Task: estimate the rVV10 result for orthorhombic LaGaO3 [Pnma].
Answer: effective isotropic shear modulus μ 74.3 GPa, Young's modulus of a randomly oriented polycrystal 192 GPa, orientation-averaged Poisson's ratio 0.292, c$_{11}$ 223 GPa, c$_{12}$ 101 GPa and c$_{13}$ 100 GPa

Q: What does MS2 give for chalcopyrite silver gallium selenide?
A: The effective isotropic shear modulus μ is 15.9 GPa, the Young's modulus of a randomly oriented polycrystal is 43.7 GPa, the orientation-averaged Poisson's ratio is 0.372, the c$_{11}$ is 74.1 GPa, the c$_{12}$ is 50.0 GPa and the c$_{13}$ is 49.1 GPa.
In experiments on it, the C11 is 80.1 GPa (inelastic neutron scattering), the C12 is 51.6 GPa (inelastic neutron scattering) and the C13 is 52.6 GPa (inelastic neutron scattering).

Task: estimate the revTPSS result for cubic zirconium tungstate [P2$_{1}$3, no. 198].
Answer: effective isotropic shear modulus μ 30.4 GPa, Young's modulus of a randomly oriented polycrystal 82.4 GPa, orientation-averaged Poisson's ratio 0.354, c$_{11}$ 146 GPa, c$_{12}$ 68.3 GPa and c$_{13}$ 68.3 GPa
Experiment gives ZrW2O8 (P213) a C11 of 161.8 GPa (0 K, resonant ultrasound) and a C12 of 75.5 GPa (0 K, resonant ultrasound).

Task: estimate the vdW-DF3-opt2 result for TbPO4 [I41/amd].
Answer: effective isotropic shear modulus μ 62.3 GPa, Young's modulus of a randomly oriented polycrystal 164 GPa, orientation-averaged Poisson's ratio 0.318, c$_{11}$ 285 GPa, c$_{12}$ 30.7 GPa and c$_{13}$ 98.2 GPa

Q: What does PBEsol give for Os$_{4}$CeP$_{12}$ [Im$\bar{3}$, no. 204]?
A: The effective isotropic shear modulus μ is 124 GPa, the Young's modulus of a randomly oriented polycrystal is 307 GPa, the orientation-averaged Poisson's ratio is 0.233, the c$_{11}$ is 364 GPa, the c$_{12}$ is 105 GPa and the c$_{13}$ is 105 GPa.

Q: What does MS2 give for L12 Al$_{3}$Li?
A: The effective isotropic shear modulus μ is 46.7 GPa, the Young's modulus of a randomly oriented polycrystal is 115 GPa, the orientation-averaged Poisson's ratio is 0.232, the c$_{11}$ is 153 GPa, the c$_{12}$ is 30.5 GPa and the c$_{13}$ is 30.5 GPa.

Q: What does r2SCAN+D3 give for Be2SiO4 [R-3]?
A: The effective isotropic shear modulus μ is 104 GPa, the Young's modulus of a randomly oriented polycrystal is 265 GPa, the orientation-averaged Poisson's ratio is 0.272, the c$_{11}$ is 338 GPa, the c$_{12}$ is 144 GPa and the c$_{13}$ is 92.9 GPa.
In experiments on it, the shear modulus is 98.9 GPa (phenacite, single crystal, 298 K, isotropic average), the C11 is 341.9 GPa (phenacite, single crystal, 298 K), the C12 is 148 GPa and the C13 is 136 GPa (phenacite, single crystal, 298 K).

Task: estimate the BLYP result for spinel zinc thiochromite [Fd$\bar{3}$m, no. 227].
Answer: effective isotropic shear modulus μ 40.6 GPa, Young's modulus of a randomly oriented polycrystal 104 GPa, orientation-averaged Poisson's ratio 0.274, c$_{11}$ 121 GPa, c$_{12}$ 53.9 GPa and c$_{13}$ 53.9 GPa

Task: estimate the B3LYP result for MgCu2-type Al$_{2}$Ca.
Answer: effective isotropic shear modulus μ 35.5 GPa, Young's modulus of a randomly oriented polycrystal 87.1 GPa, orientation-averaged Poisson's ratio 0.228, c$_{11}$ 105 GPa, c$_{12}$ 27.4 GPa and c$_{13}$ 27.4 GPa
As measured, Al2Ca (Fd-3m) has a Young's modulus of 85.5 GPa (nanoindentation) and a C11 of 97 GPa.

Q: What does PBEsol give for AlZr$_{3}$ [Pm$\bar{3}$m, no. 221]?
A: The effective isotropic shear modulus μ is 58.8 GPa, the Young's modulus of a randomly oriented polycrystal is 149 GPa, the orientation-averaged Poisson's ratio is 0.268, the c$_{11}$ is 157 GPa, the c$_{12}$ is 81.8 GPa and the c$_{13}$ is 81.8 GPa.
Experimentally, it has a Young's modulus of 135 GPa (L1_2).

Task: estimate the PBE+D3 result for α-yttrium.
Answer: effective isotropic shear modulus μ 27.1 GPa, Young's modulus of a randomly oriented polycrystal 67.0 GPa, orientation-averaged Poisson's ratio 0.236, c$_{11}$ 77.6 GPa, c$_{12}$ 24.4 GPa and c$_{13}$ 22.8 GPa
As measured, Y (P63/mmc) has a shear modulus of 25.8 GPa (hcp), a Young's modulus of 63.6 GPa (hcp), a Poisson's ratio of 0.265 (derived from other measured elastic data), a C11 of 77.9 GPa, a C12 of 28.5 GPa (hcp, single crystal, 350 K) and a C13 of 21 GPa (hcp, single crystal, 350 K).

Q: What does B3LYP give for boron carbide (B$_{4}$C) [Cm, no. 8]?
A: The effective isotropic shear modulus μ is 219 GPa, the Young's modulus of a randomly oriented polycrystal is 504 GPa and the orientation-averaged Poisson's ratio is 0.153.
Measurements on B4C (R-3m) find a Young's modulus of 448 GPa (ceramic, hot pressed) and a Poisson's ratio of 0.21. Measurements on B4C (rhombohedral, R-3m) find a shear modulus of 186.5 GPa (298 K).

Task: estimate the RPBE result for B1 strontium selenide.
Answer: effective isotropic shear modulus μ 25.0 GPa, Young's modulus of a randomly oriented polycrystal 61.2 GPa, orientation-averaged Poisson's ratio 0.223, c$_{11}$ 80.3 GPa, c$_{12}$ 15.2 GPa and c$_{13}$ 15.2 GPa

Q: What does r2SCAN+D3 give for alpha-As2Te3 [C2/m]?
A: The effective isotropic shear modulus μ is 18.5 GPa, the Young's modulus of a randomly oriented polycrystal is 44.7 GPa, the orientation-averaged Poisson's ratio is 0.210, the c$_{11}$ is 39.3 GPa, the c$_{12}$ is 7.6 GPa and the c$_{13}$ is 7.9 GPa.

Q: What does r2SCAN+rVV10 give for LiCAF (LiCAF)?
A: The effective isotropic shear modulus μ is 39.8 GPa, the Young's modulus of a randomly oriented polycrystal is 102 GPa, the orientation-averaged Poisson's ratio is 0.281, the c$_{11}$ is 128 GPa, the c$_{12}$ is 48.4 GPa and the c$_{13}$ is 57.5 GPa.
Measurements on it find a Young's modulus of 96 GPa (trigonal, 300 K).

Task: estimate the r2SCAN+D3 result for CsCl-type iron monoaluminide.
Answer: effective isotropic shear modulus μ 69.1 GPa, Young's modulus of a randomly oriented polycrystal 171 GPa, orientation-averaged Poisson's ratio 0.237, c$_{11}$ 117 GPa, c$_{12}$ 88.3 GPa and c$_{13}$ 88.8 GPa
When it is measured, the Young's modulus is 261 GPa (B2).

Task: estimate the vdW-DF3-opt2 result for trigonal magnesium bismuthide.
Answer: effective isotropic shear modulus μ 16.0 GPa, Young's modulus of a randomly oriented polycrystal 42.0 GPa, orientation-averaged Poisson's ratio 0.315, c$_{11}$ 62.8 GPa, c$_{12}$ 32.6 GPa and c$_{13}$ 19.5 GPa
Experiment gives Mg3Bi2 (P-3m1) a shear modulus of 13.4 GPa (resonant ultrasound spectroscopy) and a Young's modulus of 36 GPa (by resonant ultrasound spectroscopy).

Task: estimate the vdW-DF3-opt2 result for TiBaSi$_{3}$O$_{9}$ [P$\bar{6}$c2, no. 188].
Answer: effective isotropic shear modulus μ 57.3 GPa, Young's modulus of a randomly oriented polycrystal 147 GPa, orientation-averaged Poisson's ratio 0.288, c$_{11}$ 186 GPa, c$_{12}$ 67.0 GPa and c$_{13}$ 82.0 GPa

Q: What does r2SCAN give for NaCl-type barium oxide?
A: The effective isotropic shear modulus μ is 37.3 GPa, the Young's modulus of a randomly oriented polycrystal is 96.1 GPa, the orientation-averaged Poisson's ratio is 0.289, the c$_{11}$ is 132 GPa, the c$_{12}$ is 48.0 GPa and the c$_{13}$ is 48.0 GPa.
In the lab, BaO (Fm-3m) shows a shear modulus of 35.4 GPa, a Poisson's ratio of 0.297 (rock salt, 298 K, adiabatic, Hill average of single-crystal constants, ultrasonic pulse), a C11 of 125.7 GPa (single crystal, 293 K, ultrasonic) and a C12 of 50 GPa (experimental value quoted from Madelung's handbook).

Task: estimate the PBEsol result for Y-124 (Y-124).
Answer: effective isotropic shear modulus μ 47.1 GPa, Young's modulus of a randomly oriented polycrystal 125 GPa, orientation-averaged Poisson's ratio 0.329, c$_{11}$ 278 GPa, c$_{12}$ 86.4 GPa and c$_{13}$ 116 GPa

Q: What does r2SCAN0 give for skutterudite cobalt triantimonide?
A: The effective isotropic shear modulus μ is 73.8 GPa, the Young's modulus of a randomly oriented polycrystal is 176 GPa, the orientation-averaged Poisson's ratio is 0.192, the c$_{11}$ is 215 GPa, the c$_{12}$ is 35.2 GPa and the c$_{13}$ is 35.2 GPa.
In experiments on it, the shear modulus is 57 GPa (skutterudite, 298 K, 95% dense), the Young's modulus is 136 GPa (skutterudite, 298 K, 99% dense) and the Poisson's ratio is 0.2 (skutterudite, 298 K, 99% dense).

Q: What does BLYP give for Mn$_{2}$BiO$_{5}$ [Pbam, no. 55]?
A: The effective isotropic shear modulus μ is 64.7 GPa, the Young's modulus of a randomly oriented polycrystal is 164 GPa, the orientation-averaged Poisson's ratio is 0.270, the c$_{11}$ is 139 GPa, the c$_{12}$ is 90.4 GPa and the c$_{13}$ is 61.6 GPa.

Q: What does PBE0 give for sinoite (disilicon dinitride oxide)?
A: The effective isotropic shear modulus μ is 102 GPa, the Young's modulus of a randomly oriented polycrystal is 248 GPa, the orientation-averaged Poisson's ratio is 0.214, the c$_{11}$ is 337 GPa, the c$_{12}$ is 90.7 GPa and the c$_{13}$ is 58.4 GPa.
Measurements on it find a shear modulus of 90.6 GPa (polycrystal, 100% dense, ultrasonic pulse-echo overlap and resonance), a Young's modulus of 230 GPa (ceramic, extrapolated to zero porosity, MgO additive, ultrasonic phase comparison) and a Poisson's ratio of 0.2 (ceramic, hot pressed with 5 wt% MgO, 99% dense).

Task: estimate the PBE+D3 result for diamond cubic silicon [Fd$\bar{3}$m, no. 227].
Answer: effective isotropic shear modulus μ 63.3 GPa, Young's modulus of a randomly oriented polycrystal 154 GPa, orientation-averaged Poisson's ratio 0.219, c$_{11}$ 156 GPa, c$_{12}$ 59.8 GPa and c$_{13}$ 59.8 GPa
In experiments on it, the shear modulus is 64 GPa (300 K), the Young's modulus is 165 GPa (single crystal, whisker), the Poisson's ratio is 0.223 (isotropic aggregate from single-crystal data), the C11 is 165.6 GPa (cubic, single crystal), the C12 is 64 GPa (cubic, single crystal, 298 K, adiabatic) and the C13 is 67.4 GPa (single crystal, sample axes, axes 1 and 2 not cube axes, laser ultrasonics group velocity).